At the r2SCAN+D4 level, ordered AlSe₀.₅S₀.₅ [P6̄m2] (+1.6% biaxial strain parallel to (0001), zero out-of-plane strain) shows a calculated band gap E_g of 1.6 eV.

At the GGA-PBEsol level, Pb2SbVO6 [Amm2] (+1% uniaxial strain along [010]) shows a cell length a of 8.041 Å, a cell length b of 5.683 Å, a unit cell dimension c of 5.671 Å, a crystallographic density D_x of 8.756 g cm⁻³, a ⟨d_NN⟩ of 2.062 Å and a smallest first-neighbour distance of oxygen of 1.928 Å.

At the EAM (force field) level, CuTa [P6̄m2] (remark: without LO-TO splitting) shows an ω_max(Γ) of 238 cm^-1.

According to revPBE, ZnCdSSe [P3m1] has a calculated band gap E_g of 0.8 eV. Experiment gives Cd0.5Zn0.5S0.5Se0.5 (wurtzite, P63mc) a band gap of 2.43 eV (film, 300 K, optical transmission).

At the r2SCAN+D3(BJ) level, elemental selenium (Se) [P3₁21] ([0001] axis strained uniaxially by +1%) (remark: doubtful: it relaxed to a cell whose proportions differ from the given one's by over 8%) shows a harmonic mean of the directional hole effective masses of 0.381 mₑ, an energy difference ΔE with respect to the unstrained lattice of 0.522 meV atom⁻¹ and a uniaxial tensile stress (negative in compression) of 0.619 GPa. Experiment gives unstrained Se (trigonal, P3121) a hole mass of 1.4 m_e (density-of-states).

According to GGA-PBEsol, Al₃Ge₂ [P4/mbm] (remark: doubtful: it includes the strain energy of another functional's geometry) has a heat of formation of 0.1 eV/atom.

At the HSE06@PBE level, Al₅InN₆ [P3m1] (at p = 15 GPa) shows a calculated band gap E_g of 2.8 eV.

According to GW (G₀W₀@PBE), GaBN₂ [P6̄2m] has a calculated band gap E_g of 3.6 eV.